formula  space group  case  method  remark  result  measured
HfPtSi2  Pmn21  -  PBE  -  D(E) averaged from about 0.2 eV below to about 0.2 eV above EF 0.303 states/eV per atom  -
AlMoTi₂  Fm3̄m  (110) facet, 8.9 Å slab  PW91  -  D(E) averaged from about 0.2 eV below to about 0.2 eV above EF 1.022 states/eV per atom  -
ordered Hf₀.₅Ti₀.₅Si  P2₁/m  (010) facet, 5.5 Å slab  PBEsol  -  D(E) averaged from about 0.2 eV below to about 0.2 eV above EF 0.523 states/eV per atom  -
Co  -  (0001) film, about 14 Å thick, with Fe for the outermost Co  PBEsol  -  D(E) averaged from about 0.2 eV below to about 0.2 eV above EF 1.103 states/eV per atom; spin polarization near the Fermi level -59.66 %; highest spin moment of any atom 2.509 μB  -
ZrTiVN3  P3m1  (11-20) surface, 6.1 Å film  r2SCAN  -  D(E) averaged from about 0.2 eV below to about 0.2 eV above EF 0.450 states/eV per atom  -
L10 FePt  P4/mmm  -  PBE  -  D(E) averaged from about 0.2 eV below to about 0.2 eV above EF 0.626 states/eV per atom; average electron speed at the Fermi level 5.316 10⁵ m/s; spin polarization near the Fermi level -38.92 %; highest spin moment of any atom 2.942 μB  ordered moment 2.8 μB (for Fe, by neutron diffraction, on a bulk sample)
SiZr₂  I4/mcm  (101) facet, 4.1 Å slab  LDA  -  D(E) averaged from about 0.2 eV below to about 0.2 eV above EF 1.079 states/eV per atom  -
B1 NZr  -  (110) facet, 19.3 Å slab  PBE  -  D(E) averaged from about 0.2 eV below to about 0.2 eV above EF 0.367 states/eV per atom  -
O₄TiV  P4̄2₁m  (100) facet, 9.1 Å slab  vdW-DF-cx  doubtful  D(E) averaged from about 0.2 eV below to about 0.2 eV above EF 0.219 states/eV per atom; spin polarization near the Fermi level 98.13 %  -
NaTh₃  Pm3̄m  (111) facet, 14.3 Å slab  r2SCAN  doubtful  D(E) averaged from about 0.2 eV below to about 0.2 eV above EF 1.294 states/eV per atom  -
Co₂SnV  Fm3̄m  (110) facet, 4.3 Å slab  PW91  -  D(E) averaged from about 0.2 eV below to about 0.2 eV above EF 1.356 states/eV per atom; spin polarization near the Fermi level -0.26 %; highest spin moment of any atom 0.161 μB  -
ordered PtGe₀.₅Si₀.₅  Pmma  (100) facet, 9.9 Å slab  RPBE  -  D(E) averaged from about 0.2 eV below to about 0.2 eV above EF 0.182 states/eV per atom  -